With r2SCAN, we obtain for monoclinic BiBaO3 (space group No. 12) (-0.5% uniaxial strain along [010]) a unit cell dimension a of 10.65 angstrom, a cell parameter along the b axis of 6.119 angstrom, a length of lattice vector c of 6.219 angstrom, a density ρ of 7.921 g/cc, an average nearest-neighbor distance of 2.258 angstrom and a distance from bismuth to the closest atom in its first coordination shell of 2.124 angstrom. Experiment gives BiBaO3 (monoclinic distorted perovskite, C2/m) a = 6.182, b = 6.136, c = 8.663 Å (ceramic, 300 K, X-ray powder diffraction, on the paper's own axes). Experiment gives unstrained BiBaO3 (orthorhombic) a density of 7.88 g/cm³.
Calculations on MnTe (space group No. 194) (at 16 GPa) with LDA (remark: doubtful) yield a unit cell dimension a of 3.875 angstrom, a length of lattice vector c of 4.702 angstrom, a density ρ of 9.913 g/cc, an average nearest-neighbor distance of 2.439 angstrom, a distance from manganese to the closest atom in its first coordination shell of 2.351 angstrom and a maximum first-shell bond length around manganese of 2.527 angstrom. Experimentally, MnTe (hexagonal, P63/mmc) at ambient pressure has a density of 6 g/cm³ (298 K).
With PBEsol, we obtain for FeBi2ScO6 (space group No. 146) (-1% biaxial strain in the (0001) plane) a unit cell dimension a of 5.587 angstrom, a length of lattice vector c of 14.20 angstrom, a density ρ of 7.977 g/cc, an average nearest-neighbor distance of 2.054 angstrom, a distance from oxygen to the closest atom in its first coordination shell of 1.948 angstrom and a maximum first-shell bond length around oxygen of 2.458 angstrom.
Calculations on TiZnH6 (space group No. 166) (at 20 GPa) with PBEsol yield a unit cell dimension a of 3.047 angstrom, a length of lattice vector c of 15.20 angstrom, a density ρ of 4.864 g/cc, an average nearest-neighbor distance of 1.706 angstrom and a mean Ti-site bond distance (CN = 14) of 1.922 angstrom.
Calculations on PdPtTi2Si4 (space group No. 6) (at 7.5 GPa) with r2SCAN yield a unit cell dimension a of 4.682 angstrom, a cell parameter along the b axis of 3.722 angstrom, a length of lattice vector c of 6.461 angstrom, a density ρ of 7.516 g/cc, an average nearest-neighbor distance of 2.405 angstrom and a distance from palladium to the closest atom in its first coordination shell of 2.396 angstrom.
With PBE, we obtain for 2H-SiC (space group P63mc) (started as wurtzite) a unit cell dimension a of 3.092 angstrom, a length of lattice vector c of 5.074 angstrom, a density ρ of 3.170 g/cc, an average nearest-neighbor distance of 1.893 angstrom and a closest interatomic contact involving silicon of 1.893 angstrom. Experiment gives it a = 3.082, c = 5.039 Å (α, hexagonal) and a density of 3.2 g/cm³ (2H wurtzite, single crystal, X-ray density, X-ray diffraction).
Calculations on ordered Al0.5Ga1.5NP (space group No. 156) (+0.8% biaxial strain in the (0001) plane) with PBEsol yield a unit cell dimension a of 3.529 angstrom, a length of lattice vector c of 11.62 angstrom, a density ρ of 4.323 g/cc, an average nearest-neighbor distance of 2.054 angstrom, a distance from gallium to the closest atom in its first coordination shell of 1.950 angstrom and a maximum first-shell bond length around gallium of 2.352 angstrom.
With PBE, we obtain for Ru3Sr2BaO9 (space group No. 65) (-4.5% biaxial strain in the (100) plane) a unit cell dimension a of 5.873 angstrom, a cell parameter along the b axis of 16.14 angstrom, a length of lattice vector c of 3.823 angstrom, a density ρ of 6.962 g/cc, an average nearest-neighbor distance of 2.094 angstrom and a distance from strontium to the closest atom in its first coordination shell of 2.631 angstrom.
Calculations on ordered Sn0.25Ge0.75Se0.5Te0.5 (space group No. 6) with rVV10 yield a unit cell dimension a of 4.615 angstrom, a cell parameter along the b axis of 4.183 angstrom, a length of lattice vector c of 11.80 angstrom, a density ρ of 5.468 g/cc, an average nearest-neighbor distance of 2.741 angstrom and a β (conventional cell) of 90.85 degrees.
With PBE, we obtain for CsPdIn (space group F-43m) (at 1.5 GPa) a unit cell dimension a of 7.335 angstrom, a density ρ of 5.961 g/cc, an average nearest-neighbor distance of 3.176 angstrom and a mean Cs-site bond distance (CN = 4) of 3.176 angstrom.
Calculations on NbZrCN (space group No. 123) (+0.5% biaxial strain in the (001) plane) with PBEsol yield a unit cell dimension a of 3.222 angstrom, a length of lattice vector c of 4.471 angstrom, a density ρ of 7.520 g/cc, an average nearest-neighbor distance of 2.236 angstrom, a distance from niobium to the closest atom in its first coordination shell of 2.236 angstrom and a maximum first-shell bond length around niobium of 2.278 angstrom.
Calculations on ordered Al2S1.5Se1.5 (space group No. 10) (-0.75% uniaxial strain along [100]) with PBE+D3(BJ) yield a unit cell dimension a of 6.112 angstrom, a cell parameter along the b axis of 3.566 angstrom, a length of lattice vector c of 9.022 angstrom, a density ρ of 3.725 g/cc, an average nearest-neighbor distance of 2.393 angstrom and a distance from selenium to the closest atom in its first coordination shell of 2.432 angstrom.
Calculations on Sn3Se2Te (space group No. 164) with r2SCAN yield a unit cell dimension a of 4.342 angstrom, a length of lattice vector c of 10.60 angstrom, a density ρ of 6.154 g/cc and an average nearest-neighbor distance of 3.045 angstrom.
Calculations on Mg2Na2CS (space group No. 99) (-1.5% biaxial strain in the (001) plane) with PBEsol yield a unit cell dimension a of 4.021 angstrom, a length of lattice vector c of 6.530 angstrom, a density ρ of 2.180 g/cc, an average nearest-neighbor distance of 2.441 angstrom, a distance from sodium to the closest atom in its first coordination shell of 2.664 angstrom and a maximum first-shell bond length around sodium of 3.201 angstrom.
Calculations on AlSc2YN4 (space group No. 119) with PBEsol yield a unit cell dimension a of 4.544 angstrom, a length of lattice vector c of 8.903 angstrom, a density ρ of 4.731 g/cc, an average nearest-neighbor distance of 2.175 angstrom, a distance from scandium to the closest atom in its first coordination shell of 2.155 angstrom and a maximum first-shell bond length around scandium of 2.321 angstrom.
Calculations on Y8Co5C12 (space group C2/m) with PBE yield a unit cell dimension a of 27.22 angstrom, a cell parameter along the b axis of 3.580 angstrom, a length of lattice vector c of 7.213 angstrom and a β (conventional cell) of 91.80 degrees.
Calculations on MoZrS4 (space group No. 187) (-1.6% uniaxial strain along [0001]) with PBE+D3(BJ) yield a unit cell dimension a of 3.339 angstrom, a length of lattice vector c of 11.83 angstrom, a density ρ of 4.587 g/cc, an average nearest-neighbor distance of 2.483 angstrom, a distance from zirconium to the closest atom in its first coordination shell of 2.522 angstrom and a maximum first-shell bond length around zirconium of 2.522 angstrom.
With LDA, we obtain for Sc2YAlO6 (space group P-6m2) (at 16 GPa) a unit cell dimension a of 3.361 angstrom, a length of lattice vector c of 11.23 angstrom, a density ρ of 4.561 g/cc, an average nearest-neighbor distance of 1.953 angstrom and a mean Y-site bond distance (CN = 5) of 2.030 angstrom.
Calculations on MoNbS3Se (space group No. 156) with PBE+D3(BJ) yield a unit cell dimension a of 3.251 angstrom, a length of lattice vector c of 12.16 angstrom, a density ρ of 5.433 g/cc and an average nearest-neighbor distance of 2.454 angstrom.
With PBE+D3(BJ), we obtain for α-Bi2SeO5 (+1% uniaxial strain along [001]) a unit cell dimension a of 11.33 angstrom, a cell parameter along the b axis of 16.37 angstrom, a length of lattice vector c of 5.579 angstrom, a density ρ of 7.410 g/cc, an average nearest-neighbor distance of 1.959 angstrom and a distance from selenium to the closest atom in its first coordination shell of 1.717 angstrom. When Bi2SeO5 (Aem2) is measured, a = 11.425, b = 16.244, c = 5.487 Å (293 K, diffraction, on the paper's own axes).
Calculations on ordered Sn0.25Ge0.75 (space group No. 186) (+3% uniaxial strain along [0001]) with r2SCAN yield a unit cell dimension a of 4.153 angstrom, a length of lattice vector c of 14.11 angstrom, a density ρ of 5.305 g/cc, an average nearest-neighbor distance of 2.530 angstrom, a distance from germanium to the closest atom in its first coordination shell of 2.491 angstrom and a maximum first-shell bond length around germanium of 2.723 angstrom.
With PBE, we obtain for Zr2TiO6 (space group P-3m1) a unit cell dimension a of 3.578 angstrom, a length of lattice vector c of 8.601 angstrom, a density ρ of 5.682 g/cc and an average nearest-neighbor distance of 2.128 angstrom.
With PBEsol, we obtain for CrMo2WN4 (space group No. 156) (-3% uniaxial strain along [0001]) a unit cell dimension a of 2.817 angstrom, a length of lattice vector c of 10.80 angstrom, a density ρ of 10.83 g/cc, an average nearest-neighbor distance of 2.088 angstrom, a distance from chromium to the closest atom in its first coordination shell of 2.024 angstrom and a maximum first-shell bond length around chromium of 2.042 angstrom.
Calculations on ordered GeSe0.5Te0.5 (space group No. 166) (at 0.5 GPa) with PBE yield a unit cell dimension a of 4.119 angstrom, a length of lattice vector c of 20.12 angstrom, a density ρ of 5.928 g/cc, an average nearest-neighbor distance of 2.880 angstrom, a distance from tellurium to the closest atom in its first coordination shell of 2.974 angstrom and a maximum first-shell bond length around tellurium of 2.974 angstrom.
With PBE, we obtain for CoNi2Si6 (space group P-3m1) (-1.5% biaxial strain in the (0001) plane) a unit cell dimension a of 3.763 angstrom, a length of lattice vector c of 9.426 angstrom, a density ρ of 4.954 g/cc, an average nearest-neighbor distance of 2.301 angstrom, a distance from cobalt to the closest atom in its first coordination shell of 2.289 angstrom and a maximum first-shell bond length around cobalt of 2.300 angstrom.
Calculations on ordered Sn0.5Si0.5O2 (space group No. 7) (-2% biaxial strain in the (001) plane) with r2SCAN yield a unit cell dimension a of 5.405 angstrom, a cell parameter along the b axis of 7.852 angstrom, a length of lattice vector c of 4.289 angstrom, a density ρ of 3.847 g/cc, an average nearest-neighbor distance of 1.728 angstrom and a distance from tin to the closest atom in its first coordination shell of 1.917 angstrom.
With LDA, we obtain for RbLaF4 (space group R-3m) (-0.8% biaxial strain in the (0001) plane) a unit cell dimension a of 4.119 angstrom, a length of lattice vector c of 21.46 angstrom, a density ρ of 4.745 g/cc, an average nearest-neighbor distance of 2.394 angstrom, a distance from rubidium to the closest atom in its first coordination shell of 2.721 angstrom and a maximum first-shell bond length around rubidium of 3.029 angstrom.
Calculations on GaIn6Sb7 (space group No. 160) (-0.8% biaxial strain in the (0001) plane) with PBE yield a unit cell dimension a of 4.615 angstrom, a length of lattice vector c of 80.12 angstrom, a density ρ of 5.431 g/cc, an average nearest-neighbor distance of 2.821 angstrom, a distance from gallium to the closest atom in its first coordination shell of 2.700 angstrom and a maximum first-shell bond length around gallium of 2.782 angstrom.
Calculations on MnMgTe2 (space group No. 115) (+1.2% uniaxial strain along [001]) with PBE yield a unit cell dimension a of 4.497 angstrom, a length of lattice vector c of 6.471 angstrom, a density ρ of 4.243 g/cc, an average nearest-neighbor distance of 2.749 angstrom, a distance from tellurium to the closest atom in its first coordination shell of 2.727 angstrom and a maximum first-shell bond length around tellurium of 2.814 angstrom.
Calculations on Al2TiLa3O9 (space group No. 123) (-1% uniaxial strain along [110]) with PBE yield a unit cell dimension a of 3.850 angstrom, a length of lattice vector c of 11.63 angstrom, a density ρ of 6.379 g/cc, an average nearest-neighbor distance of 2.068 angstrom, a distance from lanthanum to the closest atom in its first coordination shell of 2.702 angstrom and a maximum first-shell bond length around lanthanum of 2.789 angstrom.
With PBE, we obtain for K4SbTaO6 (space group No. 143) a unit cell dimension a of 6.127 angstrom, a length of lattice vector c of 6.589 angstrom, a density ρ of 4.303 g/cc and an average nearest-neighbor distance of 2.206 angstrom.
Calculations on Ni3PdGeSi3 (space group No. 6) (+1% uniaxial strain along [010]) with PBE yield a unit cell dimension a of 5.338 angstrom, a cell parameter along the b axis of 3.428 angstrom, a length of lattice vector c of 5.839 angstrom, a density ρ of 6.828 g/cc, an average nearest-neighbor distance of 2.344 angstrom and a distance from silicon to the closest atom in its first coordination shell of 2.261 angstrom.